Crystal & Symmetry & System & Theory & Calculated lowest direct band-gap energy E$_{dir}$ [eV] & experiment \\
\hline
GeBiTe$_2$Se & #5 & -1% equibiaxial strain in (001) & DD-r²SCANH & 0.905 & - \\
GaAl$_2$N$_3$ & #44 & -2% equibiaxial strain in (001) & DFT (PBEsol) & 3.274 & GaAl2N3 (alloy, P63mc): band gap = 4.87 eV (film, optical transmittance and reflectance) \\